We ran DFT-r2SCAN on Li₂SrBr₄ in P4₁22 and found that its volume per atom is 29.2 Å^3/atom.
When Fe₂W₂MoO₁₂ in C2/c is calculated with r²SCAN+U, the O vacancy formation energy E_vac at the surface is 3.63 eV.
When the (10-13) surface of Ta7B2C6 in P-3m1 is calculated with DFT-r2SCAN, the surface formation energy is 2.06 J/m^2.
We ran DFT-r2SCAN on 2H-AlN and found that its volume per atom is 10.4 Å^3/atom. In experiments on it, the volume is 10.43 Å³/atom (diffraction).
We ran DFT-r2SCAN on Heusler Ni2MnSn in Fm-3m and found that its volume per atom is 13.6 Å^3/atom. When it is measured, the volume is 13.85 Å³/atom (diffraction).
When TlScW₂O₈ in P-3m1 is calculated with r²SCAN+rVV10, the magnetic moment per atom is 0.00 μ_B/atom.
When the H interstitial in OsSi₂ in Cmce is calculated with r²SCAN, against HSE06's band edges, the donor ionization energy ΔED from the conduction band edge is 0.07 eV, the acceptor ionization energy ΔEA from the valence band edge is 1.35 eV, the depth ΔE of the deepest defect level from the closer of Ec and Ev is 0.07 eV and the E_f(H_i⁺, EF = E_VBM) is 0.54 eV.
We ran DFT-r2SCAN on the (100) facet of SrPa₂O₆ in I4/mmm and found that its ionization energy is 4.95 eV.
We ran r²SCAN+U on CoVO₄ in Cmcm (element: O) and found that its O vacancy formation energy E_vac at the surface is 0.32 eV.
We ran r²SCAN+rVV10 on the (0001) facet of 1T-NbTe₂ in P-3m1 and found that its E_vac − EF is 4.77 eV.
We ran DFT-HSE06 on TlBi₇In₃IrTa₄O₂₈ in P1 and found that its ρ is 9.03 g/cm^3.
When B2 IrAl in Pm-3m is calculated with DFT-r2SCAN, the magnetic moment per atom is 0.00 μ_B/atom.
When Co₄SnS₈ in F-43m is calculated with DFT-HSE06, the calculated Eg^dir is 1.44 eV and the calculated Eg (with SOC) is 1.40 eV.
We ran r²SCAN+rVV10 on the (110) facet of Cs₂PtTe₂ in Immm and found that its surface formation energy is 0.29 J/m^2.
We ran DFT-r2SCAN on MnFe₄As₄ in I4/m and found that its calculated Eg is 0.00 eV.
When LiC₅ in Cmmm is calculated with DFT-r2SCAN, the magnetic moment per atom is 0.00 μ_B/atom.
We ran DFT-r2SCAN on the (10-11) facet of Zr₈O₃N₉ in R-3 and found that its surface formation energy is 1.29 J/m^2.
When PbSb2(PO4)2(P2O7)2 in R-3 is calculated with r²SCAN+rVV10, the shear modulus is 43 GPa and the Young's modulus is 104 GPa.
When Mg₄PoSe₃ in P-6m2 (elements: metals) is calculated with DFT-r2SCAN, the lowest E_f (antisite pair) is 6.92 eV.
When the (001) facet of anti-Ruddlesden-Popper Ca₄Sb₂O in I4/mmm is calculated with r²SCAN+rVV10, the ionization energy is 3.83 eV.
We ran r²SCAN+rVV10 on the (11-20) facet of Ga₂SnGeTe₂ in R3m and found that its surface formation energy is 0.70 J/m^2.
We ran DFT-r2SCAN on the (20-1) facet of K₂Cu₂ThS₄ in C2/m and found that its surface formation energy is 0.34 J/m^2.
We ran r²SCAN+rVV10 on the (011) facet of CaBeI₄ in P2₁/c and found that its ionization energy is 6.58 eV.
We ran band alignment in G0W0 (on r²SCAN's bands) on the (001) facet of Li₆Nb₅WOF₃₅ in P1 (remark: from the mean of two unlike faces) and found that its quasiparticle ionisation energy (IE) from G_0W_0 is 12.01 eV and its E_vac − E_CBM (G0W0, most stable face) is 4.30 eV.